Simulation summary

CdHg2Zn2S5 [Imm2], +0.75% biaxial strain in the (010) plane
functional: PET-MAD-S 1.6 (machine-learned potential)
atomic volume: 23.3 Å³ per atom

RuNiGe2 [P21/m]
functional: rSCAN
atomic volume: 14.1 Å³ per atom

NaAgS [Pnma], at 8 GPa
functional: PET-OMat-S+D3(BJ) (machine-learned potential)
atomic volume: 16.5 Å³ per atom

Ga4PAs2Sb [R3m], +1% biaxial strain in the (0001) plane
functional: GFN1-xTB (tight binding)
atomic volume: 25.2 Å³ per atom

In4AlP5 [R3m]
functional: PET-OMAD-S (machine-learned potential)
atomic volume: 24.4 Å³ per atom

PbSnSeTe [P4/mmm], at 3 GPa
functional: DFT-LDA
atomic volume: 27.6 Å³ per atom

Cu4AgCl5 [Immm]
functional: PW91
remark: doubtful: it relaxed to a cell whose proportions differ from the given one's by over 8%
atomic volume: 17.7 Å³ per atom

trigonal Te [P3121], +1% biaxial strain in the (10-10) plane
functional: PBE+D3(BJ)
atomic volume: 32.3 Å³ per atom
experiment: unstrained Te (P3221): volume = 33.77 Å³/atom (diffraction)

magnesium aluminium oxide spinel [Fd-3m], -0.5% biaxial strain in the (001) plane
functional: rigid-ion Morse (force field)
atomic volume: 9.4 Å³ per atom
experiment: unstrained MgAl2O4 (Fd-3m): volume = 9.42 Å³/atom (diffraction)

CuPt-ordered Ga2PAs [R3m]
functional: PET-OMat-S+D3(BJ) (machine-learned potential)
atomic volume: 21.5 Å³ per atom

Co4GeAs [P-6m2]
functional: DFT (PBE)
atomic volume: 11.6 Å³ per atom

GaAlSb2 [P3m1]
functional: PET-OMat-S (machine-learned potential)
atomic volume: 30.2 Å³ per atom